Simulation summary

Ca substituting for Sc (Ca_Sc) in ScAl3N4 (space group Amm2) was studied in r2SCAN, against HSE06's band edges, where its acceptor ionisation energy (EA − EV) equals 1.48 eV.
Within DFT-r2SCAN, the (110) surface of Bi2W2O9 (space group Pbcn) (remark: perhaps lowered by a distortion) is found to have a surface energy per unit area of 0.63 J m-2.
Hf3Zr2Ni2 (space group C2/c) was studied in DFT-r2SCAN, where its modulus of elasticity in shear equals 34 GPa and its Young's modulus equals 94 GPa.
Within DFT-HSE06, BaTi6O13 (barium hexatitanate) (space group P-1) is found to have a V/N of 11.5 Å³/atom. Experiment gives it a volume of 11.44 Å³/atom (diffraction).
Within DFT-HSE06, Ag2Se (silver selenide) (space group Pnma) is found to have a total magnetic moment per atom of 0.00 μB per atom.
BiSe2 (bismuth diselenide) (space group C2/m) was studied in r2SCAN+rVV10, where its bulk modulus equals 32 GPa.
Within DFT-r2SCAN, AuGaTe (space group P21/c) is found to have a theoretical density of 8.44 g/cm³, an energy relative to the most stable decomposition products of 17 meV per atom and a cohesion energy of 3.11 eV/atom.
Ta2Mn3Si (space group P63/mmc) was studied in DFT-r2SCAN, where its stabilisation of the most favourable collinear or non-collinear magnetic structure with respect to FM equals 20 meV per magnetic atom.